ordered In₀.₅Al₀.₅S in C2/m was studied in rev-vdW-DF2 (remark: doubtful: it includes the strain energy of another functional's geometry), where its formation energy equals -0.91 eV per atom. Within HSE06, the (100) face of Hf₂CN in P4/nmm (thickness t = 6.4 Å) is found to have a work function of 3.10 eV. The (100) surface of BaZn2AsSb in P4/nmm (9.7 Å film) was studied in r²SCAN (remark: doubtful), where its work function equals 3.42 eV. Within MACE-MPA-0 (machine-learned potential), the (010) face of Al₅Ni₂La in Immm (thickness t = 17.5 Å) is found to have a surface energy of 1.46 J/m². Within WC, Au substituting for Zn (site 4 of 5) in MgZn5S3Se3 in Cm (1 in 15) (remark: doubtful: it includes the strain energy of another functional's geometry) is found to have a substitution energy of 2.36 eV. The Sn_Sb defect in Ni₂La₅Sb in Fmmm (substitution level 1/4) was studied in HSE06, where its density of states within about 0.4 eV of the Fermi level equals 0.869 states/eV per atom. The Au_Sn defect in Sn₂Sr₃O₇ in Cmcm (substitution level 1/4) was studied in r²SCAN (remark: doubtful), where its net spin moment of the cell equals 0.375 μB and its largest spin moment on one atom equals 0.163 μB. Ge4SSe3 in P21 was studied in rVV10, where its theoretical widest gap near the Fermi level equals 0.974 eV and its theoretical gap between filled and empty levels equals 0.974 eV. Measurements on GeS0.25Se0.75 (alloy, Pnma) find a band gap of 1.27 eV (nanostructure, diffuse reflectance).